Computed values

GGA-PBEsol predicts that rhombohedral NaAsSe₂ (space group R3̄m) (remark: without LO-TO splitting) has a highest optical phonon frequency at Γ of 228 1/cm.
GGA-PBEsol gives YIn3O6 (space group R3) a calculated E_g^dir of 2.093 eV.
rVV10 predicts that orthorhombic ZnSn₃O₄ (space group Amm2) (-3% equibiaxial strain in (001), other strain components zero) (remark: without LO-TO splitting) has a highest optical phonon frequency at Γ of 526 1/cm.
HSE06+SOC gives InMnGaF6 (space group P312) (+3% biaxial strain in the (0001) plane) a magnetic moment of 0.6 μB/atom.
HSE06+BSE predicts that monoclinic GaAgSe₂O₈ (space group C2/m) has a binding energy E_b of the lowest-energy direct exciton of 0.649 eV and an index of refraction at 589 nm (excitons included) of 1.904.
GGA-PBEsol gives rhombohedral Pd₄Mo (space group R3̄m) ((0001) biaxial strain, ε = +1.5%) an atomic volume of 15 A^3/atom.
r2SCAN meta-GGA predicts that zinc-blende beryllium telluride (remark: without LO-TO splitting) has a highest optical phonon frequency at Γ of 456 1/cm. Measurements on BeTe (F-43m) find a highest zone-centre phonon of 461 cm⁻¹ (film, Raman scattering).
rSCAN predicts that Cd3Se2Te (space group P3m1) (+3% biaxial strain in the (0001) plane) has a calculated E_g of 0.6 eV.
r2SCAN meta-GGA predicts that hexagonal AuSrSb (space group P6̄m2) has a crystal density of 7.937 g/cm³, an average nearest-neighbour interatomic distance of 2.971 angstrom, an a of 4.708 angstrom, a c lattice constant of 13.29 angstrom and an average nearest-neighbor distance at the 3-coordinate Sb site of 2.720 angstrom.
r2SCAN meta-GGA predicts that tetragonal YbCs₂Cl₄ (space group I4/mmm) has a calculated E_g of 0.7 eV.
GGA-PBEsol predicts that tetragonal Cd₂BaSb (space group P4mm) (remark: without LO-TO splitting) has a highest optical phonon frequency at Γ of 128 1/cm.
GGA-PBEsol predicts that IrPdCuAl (space group F-43m) has a softest optical mode frequency at q = 0 (negative if unstable) of 155.6 1/cm.
r2SCAN meta-GGA gives orthorhombic Al₂NP (space group Pmc2₁) (-3% equibiaxial strain in (010), other strain components zero) an average nearest-neighbour interatomic distance of 1.985 angstrom, a min. Al–1NN distance of 1.876 angstrom and a longest center-to-vertex distance in the Al coordination polyhedron of 1.932 angstrom.
SG4 gives cubic Pd₇Ca (space group Fm3̄m) a polycrystalline Poisson's ratio ν (Hill average) of 0.354, a polycrystalline longitudinal sound velocity of 4.632 km s⁻¹, a speed of sound (shear waves, polycrystal) of 2.200 km s⁻¹ and a Debye temperature derived from elastic moduli of 296.4 K.
rSCAN gives orthorhombic Rb₄HI₂Cl (space group Cmmm) a calculated E_g of 3.4 eV.
r²SCAN+rVV10 predicts that orthorhombic CuAgNiCo (space group Pmm2) has a magnetic moment of 0.6 μB/atom.
GGA-PBEsol predicts that rhombohedral NaRb₄H₅ (space group R3̄m) has an atomic volume of 23 A^3/atom.
vdW-DF3-opt2 predicts that trigonal RhAgCs₂Cl₆ (space group P3̄m1) has a softest optical mode frequency at q = 0 (negative if unstable) of 41.03 1/cm.
GGA-PBEsol predicts that orthorhombic GaLuO₃ (space group Imma) has an atomic volume of 11 A^3/atom.
SevenNet-0 (machine-learned potential) gives tetragonal Ti₂K₂F₄Br₃Cl (space group I4mm) a G_H of 19.39 GPa, an isotropic Young's modulus in the Voigt–Reuss–Hill (VRH) scheme of 49.90 GPa, a maximum zone-centre vibrational frequency of the computational cell of 396.5 1/cm, a ΔH_mix relative to KTiF₂Cl₂ (P4/mmm) and KTiF₂Br₂ (P4/mmm) of 0.151 meV per atom, a polycrystalline Poisson's ratio ν (Hill average) of 0.287 and a polycrystalline longitudinal sound velocity of 4.552 km s⁻¹.
PET-OMat-S (machine-learned potential) predicts that tetragonal Sn₂CaSb (space group P4/mmm) ((001) biaxial strain, ε = -4.5%) has an E_strain of 9.358 meV per atom and a mean biaxial stress (tension positive) of -0.362 GPa.
HSE06 hybrid DFT predicts that cubic copper(I) tetrathiophosphate (Cu₃PS₄) (space group P4̄3m) has a polycrystalline Poisson's ratio ν (Hill average) of 0.318, a polycrystalline longitudinal sound velocity of 5.368 km s⁻¹, a speed of sound (shear waves, polycrystal) of 2.773 km s⁻¹ and a Debye temperature derived from elastic moduli of 355.3 K.
HSE06 hybrid DFT gives hexagonal Sc₄CdC₂S (space group P6̄m2) (lattice parameters set to MgSc₄C₂S values) an electronic DOS in a window of about ±0.2 eV centered on the Fermi energy of 0.331 states/eV per atom.
r2SCAN meta-GGA gives tetragonal Nb₄N₅ (space group I4/m) an atomic volume of 11 A^3/atom. In experiments on it, the volume is 11.28 Å³/atom (diffraction).
mBJ predicts that tetragonal YInSc₂N₄ (space group P4mm) has a hole effective mass m_h* harmonically averaged over directions of 0.456 m_e.
HSE06 hybrid DFT gives cubic InScPbCa (space group F4̄3m) a ΔE_f of -0.4 eV per atom.
mTASK gives trigonal InAl₂As₂Bi (space group P3m1) (lattice parameters set to InAl₂As₂Sb values) a calculated E_g of 0.9 eV.
M05 gives rhombohedral Zn₂Mg₂S₃Te (space group R3m) ((0001) biaxial strain, ε = +0.75%) a calculated E_g^dir of 2.221 eV.
AM05 predicts that tetragonal BeCa₃N₂O (space group P4/mmm) (remark: doubtful: it includes the strain energy of another functional's geometry) has a ΔE_f of -1.5 eV per atom.
mBJ gives Pb3Sn3Se2Te4 (space group C2/m) (+1.5% biaxial strain in the (010) plane) a calculated E_g^dir of 0.575 eV.
LDA (VWN) predicts that Mo2Al (space group Fmmm) has an electronic DOS in a window of about ±0.2 eV centered on the Fermi energy of 0.654 states/eV per atom and an avg. Fermi velocity v_F of 5.340 10⁵ m/s.
HSE06 hybrid DFT predicts that orthorhombic Al₄InZn₃La₂ (space group Amm2) has a ΔE_f of -0.5 eV per atom.